Calculated properties

Formula	Symmetry	System	Functional	Remark	ΔEf [eV per atom]	measured
monoclinic InGaN₂	Cm, #8	-	PBE+D3(BJ)	-	-0.35	-
orthorhombic HfZrAl₆	Cmcm, #63	-	PBE	doubtful: it relaxed to a cell whose proportions differ from the given one's by over 8%	-0.45	-
orthorhombic Cd₃F₂Br₃Cl	Fmm2, #42	-	PBEsol+D3(BJ)	doubtful: it relaxed to a cell whose proportions differ from the given one's by over 8%	-1.31	-
monoclinic FeTi₂S₄	C2/m, #12	-	SevenNet-0 (machine-learned potential)	-	-1.16	-
rhombohedral Mg₆P₃Br₂Cl	R32, #155	-	PBEsol	-	-0.83	-
trigonal Cs₂ZrF₆	P3̄m1, #164	-	SevenNet-0+D3(BJ) (machine-learned potential)	-	-3.41	-
monoclinic Hf₂Sn₂S₅O₃	Cm, #8	-	r2SCAN	-	-1.59	-
monoclinic HfZrN₂	Pm, #6	-	r2SCAN	-	-1.92	-
Cu2In2STe2Se	P1	-	PET-MAD-S 1.6 (machine-learned potential)	-	-0.47	-
γ-GaSe	R3m	-	r2SCAN+D3(BJ)	doubtful: it includes the strain energy of another functional's geometry	-0.68	GaSe (phase not stated): formation enthalpy = -146.4 kJ/mol, or -0.7587 eV/atom (298 K)
hexagonal BaSi₂	P6/mmm, #191	-	SCAN	doubtful: it includes the strain energy of another functional's geometry	-0.34	BaSi2 (Pnma): formation enthalpy = -140 kJ/mol (powder, Knudsen effusion vapour pressures)
tetragonal KNa₃Se₂	P4̄m2, #115	-	SevenNet-l3i5+D3(BJ) (machine-learned potential)	-	-1.08	-
SrRu2As2	I4/mmm	-	LDA	doubtful: it includes the strain energy of another functional's geometry	-0.68	-
cubic Cr₃Ga	Pm3̄n, #223	-	PET-OMat-S (machine-learned potential)	-	0.02	formation enthalpy = -47.1 kJ/mol (give or take 0.019, by high-temperature direct synthesis calorimetry)
Au3AgCu2Sn2	Pm	-	revPBE+SOC	doubtful: it includes the strain energy of another functional's geometry	-0.03	-
HfSnSe₃S	-	two-dimensional crystal	PET-MAD-S 1.6+D3(BJ) (machine-learned potential)	-	-0.95	-